Simulation summary

crystal & symmetry & case & measured & functional & remark & workfunction [eV] \\
\hline
YSc2In2N5 & C2/m & (100) surface, 4.7 Å film & - & r2SCAN & - & 5.06 \\
rock-salt cadmium(II) sulfide & Fm-3m, #225 & (110) facet, 9.5 Å thick & CdS (P63mc): work function 5.01 eV & PBEsol & - & 5.00 \\
cubic Fe3Sn & Fm-3m, #225 & (110) facet, 6.3 Å thick & - & PBEsol & - & 4.60 \\
TaNi2 & I4/mmm & (110) surface, 6.7 Å film & - & PBEsol & - & 4.35 \\
CaAlSi & - & film with its surfaces parallel to the (11-20) planes, ~10 Å thick, indexed on the ordered crystal's axes, outermost Ca replaced by Mg & - & PBEsol & - & 4.50 \\
monoclinic HfSnS2Se2 & Pm, #6 & 2D form, 2-layer slab & - & optB86b-vdW & doubtful & 5.99 \\
monoclinic TiSiGe & P2/c, #13 & (001) facet, 9.0 Å thick & - & PBE & - & 4.60 \\
tetragonal niobium(IV) sulfide & P42/mnm, #136 & (100) facet, 9.0 Å thick & - & PBEsol & - & 5.47 \\
Hf2TiN3 & Immm & (001) surface, 9.4 Å film & - & rev-vdW-DF2 & - & 3.68 \\
VPtSi & F-43m & (110) surface, 10.3 Å film & - & PBE & doubtful & 4.56 \\
tetragonal niobium tetratelluride & P4/mcc, #124 & (110) facet, 14.0 Å thick & - & PBE & - & 4.01 \\
monoclinic NbMoS4 & Cm, #8 & 2D form, 1-layer & - & PBE+D3(BJ) & - & 5.98 \\
orthorhombic sodium hyperoxide & Pnnm, #58 & (010) facet, 8.3 Å thick & - & PBEsol & - & 4.81 \\
body-centered cubic elemental potassium & - & (111) facet, 21.4 Å thick & K (Im-3m): work function 2.3 eV & r2SCAN & - & 2.15 \\
orthorhombic PdNiSi2 & Pmc21, #26 & (010) facet, 17.5 Å thick & - & PBE & - & 4.27 \\
Fe3Co & Immm & (010) surface, 4.0 Å film & - & LDA & - & 4.57 \\